{"compound": "wurtzite ZnS", "space_group": "P63mc", "method": "PBE0", "theoretical E_gap [eV]": 3.99, "experiment": "band gap = 3.91 eV (2H, 2 K, gap at Gamma)"}
{"compound": "W3MoO12", "space_group": "Pmm2", "system": "+1.6% biaxial strain in the (001) plane, other dimensions held", "method": "DFT (PBEsol)", "theoretical E_gap [eV]": 0.31}
{"compound": "W3MoS3Se5", "space_group": "P3m1", "system": "-3.6% biaxial strain in the (0001) plane", "method": "HSE06@PBE", "theoretical E_gap [eV]": 0.93}
{"compound": "2H-WSe₂", "system": "-4.5% axial strain along [0001] at fixed cross-section", "method": "GW (G₀W₀@PBE)", "theoretical E_gap [eV]": 0.95, "experiment": "unstrained WSe2 (2H, P63/mmc): band gap = 1.3 eV (time-resolved ARPES)"}
{"compound": "trigonal HgAl₂CSi", "space_group": "P3m1", "system": "external pressure of 3 GPa", "method": "rSCAN", "theoretical E_gap [eV]": 0.00}
{"compound": "tetragonal AlVSe₄", "space_group": "I4̄", "system": "under biaxial strain of -1.2% in the (001) plane", "method": "DFT (PBEsol)", "theoretical E_gap [eV]": 0.24}
{"compound": "rhombohedral MoS₂", "system": "under biaxial strain of -1% in the (0001) plane", "method": "HSE06@PBE", "theoretical E_gap [eV]": 1.28}
{"compound": "ZnCO3", "space_group": "R-3c", "system": "on the lattice of MnCO3", "method": "PBE0", "theoretical E_gap [eV]": 6.14}
{"compound": "vacancy-ordered double perovskite Rb₂SnCl₆", "space_group": "Fm3̄m", "method": "AM05", "theoretical E_gap [eV]": 2.30, "experiment": "optical gap = 4.42 eV (powder, diffuse reflectance)"}
{"compound": "monoclinic Cu₂PbZrS₄", "space_group": "Pm", "method": "DFT (r2SCAN)", "theoretical E_gap [eV]": 0.45}
{"compound": "InAl3P4", "space_group": "R3m", "system": "on the lattice of InGa3P4", "method": "DFT (PBE)", "theoretical E_gap [eV]": 1.23}
{"compound": "cubic perovskite SrCoO₃", "space_group": "Pm3̄m", "method": "rSCAN", "theoretical E_gap [eV]": 0.00}
{"compound": "trigonal InScN₂", "space_group": "P3m1", "method": "DFT (r2SCAN)", "theoretical E_gap [eV]": 1.57}
{"compound": "wurtzite BP", "method": "DFT (PBE)", "theoretical E_gap [eV]": 0.99, "experiment": "BP (phase not stated): band gap = 2.1 eV (approximate value)"}
{"compound": "P2Se5", "space_group": "Fdd2", "method": "DFT (PBEsol)", "theoretical E_gap [eV]": 0.45}
{"compound": "tetragonal InGa₅Sc₂N₈", "space_group": "P4̄2m", "method": "DFT (PBE)", "theoretical E_gap [eV]": 2.16}
{"compound": "tetragonal MoSiC₂", "space_group": "P4̄m2", "system": "under biaxial strain of +3% in the (001) plane", "method": "DFT (LDA)", "theoretical E_gap [eV]": 0.00}
{"compound": "Al4TeSeS2", "space_group": "P3m1", "system": "on the lattice of Ga4TeSeS2", "method": "r²SCAN+D4", "theoretical E_gap [eV]": 0.84}
{"compound": "tetragonal NaAlTe₂", "space_group": "I4/mcm", "method": "DFT (PBE)", "theoretical E_gap [eV]": 1.25}
{"compound": "tetragonal HfTiO₄", "space_group": "I4̄m2", "system": "under biaxial strain of +1% in the (001) plane", "method": "hybrid DFT (HSE06)", "theoretical E_gap [eV]": 3.70, "experiment": "HfTiO4 (orthorhombic, Pbcn): optical gap = 3.42 eV (film, annealed, indirect allowed transition, XPS Hf:Ti 0.38:0.62, optical absorption)"}
{"compound": "orthorhombic AgMgHBr₂", "space_group": "Pmmm", "method": "HSE06@PBE", "theoretical E_gap [eV]": 3.21}
{"compound": "orthorhombic CuInSSe", "space_group": "Pmm2", "system": "uniaxially strained by -2.25% along [100]", "method": "WC", "theoretical E_gap [eV]": 0.00, "experiment": "unstrained CuInSSe (alloy, I-42d): band gap = 1.2 eV"}
{"compound": "orthorhombic PtIrSi₂", "space_group": "Pmn2₁", "system": "under biaxial strain of +2% in the (001) plane", "method": "WC", "theoretical E_gap [eV]": 0.00}
{"compound": "1T-HfSe2", "space_group": "P-3m1", "system": "+1% biaxial strain in the (0001) plane, other dimensions held", "method": "hybrid DFT (HSE06)", "theoretical E_gap [eV]": 0.97, "experiment": "unstrained HfSe2 (P-3m1): band gap = 1.1 eV"}
{"compound": "RbH8ScN4", "space_group": "P4/n", "method": "DFT (r2SCAN)", "theoretical E_gap [eV]": 3.59}
{"compound": "tetragonal ScGa₂AlN₄", "space_group": "P4̄2m", "method": "hybrid DFT (HSE06)", "theoretical E_gap [eV]": 3.87}
{"compound": "rhombohedral Ag₂Cu₃", "space_group": "R3̄m", "system": "sheared by +3.38% between the [11̄00] and [0001] axes", "method": "AM05", "theoretical E_gap [eV]": 0.00}
{"compound": "rhombohedral AlInO₃", "space_group": "R3c", "method": "AM05", "theoretical E_gap [eV]": 2.42}
{"compound": "TaVCo6", "space_group": "P-6m2", "system": "at 8 GPa", "method": "MS2", "theoretical E_gap [eV]": 0.00}
{"compound": "hexagonal Y₃CF₅", "space_group": "P6̄2m", "system": "external pressure of 6 GPa", "method": "GW (G₀W₀@PBE)", "theoretical E_gap [eV]": 1.88}
{"compound": "hexagonal GaCN₂", "space_group": "P6₃/mmc", "method": "rev-vdW-DF2", "theoretical E_gap [eV]": 0.00}
{"compound": "Sc2SeTe2", "space_group": "P-6m2", "system": "+2% biaxial strain in the (0001) plane, other dimensions held", "method": "RPBE", "remark": "doubtful: so small a gap may close between the k-points", "theoretical E_gap [eV]": 0.06}